crystal & symmetry & case & theory & remark & result & lab value \\
\hline
scandium orthotantalate & Cmmm & neutral point defect V$_{\mathrm{O}}$ (next to 2 Sc and 1 Ta), 24-atom host supercell, chemical potentials taken from the elemental phases & SevenNet-l3i5 (machine-learned potential) & - & formation energy 6.4 eV & - \\
Al$_{5}$Ga$_{2}$PAs$_{6}$ & Cm & - & PBEsol & doubtful & electron effective mass 0.09 m_e & - \\
WSSe & Cm & As substituting for Se (site 4 of 4), 25% As & r2SCAN & - & calculated widest gap near the Fermi level 0.748 eV; calculated gap between filled and empty levels 0.000 eV & WSSe (P3m1): optical gap = 1.9 eV (film, 1 layer, 0 K, photoluminescence) \\
WMoSeS2Te & - & sheet & PBE & - & energy of mixing from WMoS3Te and WMoSe3Te as such sheets 15.79 meV/atom & - \\